WMoSe2Te2 in P-6m2, -0.75% biaxial strain in the (0001) plane by PBE+D3(BJ) => volume 21.6 Å³/atom
rhombohedral BFO, +2% strain applied along the [0001] axis by DFT (r2SCAN) (remark: not the ground state) => volume 12.8 Å³/atom; vs experiment: unstrained BiFeO3 (R3c): volume 12.46 Å³/atom (298 K, diffraction)
HfSSe in #156 by DFT (LDA) => volume 22.0 Å³/atom
Ni4GeSi3 in #4 by SevenNet-l3i5 (machine-learned potential) => volume 11.9 Å³/atom
FeSi-type RuSi in P213 by vdW-DF-C09 => volume 13.1 Å³/atom
AlScCu2O4 in #12 by DFT (r2SCAN) => volume 11.4 Å³/atom
Ga3AlN4 in Pm, -1.2% uniaxial strain along [010] by PET-OMAD-S+D3(BJ) (machine-learned potential) => volume 10.9 Å³/atom
Hg2SnCdSe4 in #47 by PET-MAD-S 1.6 (machine-learned potential) => volume 24.3 Å³/atom
VO4 in #15 by r2SCAN+D3(BJ) => volume 11.4 Å³/atom
Cd2HgS2Se in P3m1 by DFT (PBEsol) => volume 26.2 Å³/atom
SrFeCO2 in P4/mmm, +0.75% uniaxial strain along [001] by DFT (PBE) => volume 12.0 Å³/atom
SnSc2BaO6 in #155 by PET-OMat-S (machine-learned potential) => volume 14.0 Å³/atom
SnCu2Ag in #166, under 1.5 GPa pressure by DFT (PBEsol) => volume 15.3 Å³/atom
aluminium nitride, +1.5% strain applied along the [11-20] axis by DFT (PBEsol) => volume 10.5 Å³/atom; vs experiment: unstrained AlN (P63mc): volume 10.43 Å³/atom (diffraction)
Sn5Cd3Se8 in #42 by rev-vdW-DF2 => volume 27.3 Å³/atom
germanium(IV) nitride in #220, +1.5% equibiaxial strain in (111) by PET-OMAD-S (machine-learned potential) => volume 11.5 Å³/atom
Mg4TeSe3 in #160, -1% equibiaxial strain in (0001) by DFT (PBE) => volume 28.3 Å³/atom
Al7N2P3As2 in #44, +3% strain applied along the [001] axis by DFT (PBEsol) => volume 17.7 Å³/atom
Na3AsSe3 in #161 by DFT (r2SCAN) => volume 25.0 Å³/atom
PtNiPdFe in #123, -2.4% equibiaxial strain in (001) by DFT (PBEsol) => volume 12.8 Å³/atom
Ga4PAs3 in P3m1 by PET-MAD-S 1.6 (machine-learned potential) => volume 22.2 Å³/atom
ZrTiO4 in I-4m2 by DFT (LDA) => volume 12.5 Å³/atom
cubic barium titanium oxide, -2% strain applied along the [001] axis by DFT (LDA) => volume 12.2 Å³/atom; vs experiment: unstrained BaTiO3 (Pm-3m): volume 12.87 Å³/atom (diffraction)
WC-type tantalum monoarsenide by WC => volume 17.2 Å³/atom
PbGeCSi in #156, under 3 GPa pressure by DFT (LDA) => volume 18.2 Å³/atom
Al2NiTi in #225 by DFT (PBEsol) (remark: doubtful) => volume 13.7 Å³/atom
Ge3Si in #160 by DFT (PBEsol) => volume 22.0 Å³/atom
HgCdSe2 in #156 by DFT (PBEsol) => volume 28.7 Å³/atom
GaAgLa2Sb4 in #115 by DFT (LDA) => volume 25.6 Å³/atom
stannic oxide in #180 by DFT (PBE) => volume 23.3 Å³/atom; vs experiment: SnO2 (P42/mnm): volume 11.92 Å³/atom (diffraction)
PbGe3 in #63 by PET-OMat-S (machine-learned potential) => volume 28.5 Å³/atom
InB3N2As2 in #160 by DFT (LDA) => volume 12.0 Å³/atom